DFT results

Cs2Ca(SeO3)2 (R-3m) by the Bethe-Salpeter equation (on r²SCAN's bands) => total oscillator strength per unit volume of the lowest-energy bright exciton 1.16 per nm³, exciton singlet–triplet splitting 942.2 meV, oscillator strength f of the lowest-energy bright exciton, maximized over light polarization 1.7 per nm³, BSE binding energy of the lowest singlet exciton 1.731 eV, energy of the first bright exciton relative to the lowest singlet exciton 17 meV, offset above S1 of the lowest singlet exciton that is not optically dark 17 meV
defect chalcopyrite CdAl2S4 (I-4) by r²SCAN, of the electrons alone, at long wavelengths => index of refraction (n) 2.156, birefringence 0.029
SnO (Pca21, orthorhombic) by r²SCAN with independent particles and optB86b-vdW's gap => IPA optical dielectric constant 6.74, spread in the absorption edge across light polarizations 0.18 eV
TiTe (P-6m2, hexagonal) by r²SCAN+rVV10 => mean atomic volume 21.1 Å3/atom [measured: TiTe (P63/mmc): volume = 20.34 Å³/atom (diffraction)]
Cd2P2Se6 (R-3, rhombohedral) by r²SCAN+rVV10 => vertical energy spacing from the valence band edge to the next band below 0.59 eV, minimum CB to CB+1 separation ΔE_min around the CBM 0.80 eV, smallest energy separation to the next band among states near the valence band maximum 0.25 eV
Sn3SeS2 (P213, cubic) by r²SCAN, of the electrons alone, at long wavelengths => index of refraction (n) 3.187, birefringence 0.000
Lu2IrPd (I4/mmm, tetragonal) by r²SCAN => total magnetic moment per atom 0.00 μB/atom
LiCa2YO4 (Fmm2) by r²SCAN => heat of formation -3.16 eV/atom
Li2SiS3 (Cmc21, orthorhombic) by r²SCAN+rVV10 => maximum thickness-mode coupling k_t² for longitudinal bulk acoustic waves 1.8 %, highest longitudinal piezoelectric charge constant 7.0 pC/N, maximum longitudinal piezoelectric stress coefficient 0.30 C m⁻², largest transverse piezoelectric stress coefficient e31,f of a film clamped in plane 0.33 C m⁻², piezoelectric voltage coefficient g33 along the direction of its maximum 100.4 mV m/N, largest ratio of the squared effective piezoelectric coefficient e31,f to the absolute permittivity 1.6 GPa
vacancy-ordered double perovskite Cs2TeI6 by r²SCAN+rVV10 => mh* along the heaviest direction 1.32 mₑ, vertical energy spacing from the valence band edge to the next band below 0.00 eV, minimum CB to CB+1 separation ΔE_min around the CBM 1.27 eV, smallest energy separation to the next band among states near the valence band maximum 0.00 eV, average effective mass of the heavier carrier 1.32 mₑ
LiYSi (P-62m) by r²SCAN => highest zone-centre vibrational wavenumber excluding the longitudinal-optical (LO) shift 412 cm^-1, lowest optical phonon frequency 103 cm^-1, rms vibrational wavenumber 260 cm^-1
TiNbGaC (P63mc, hexagonal) by r²SCAN => total magnetic moment per atom 0.00 μB/atom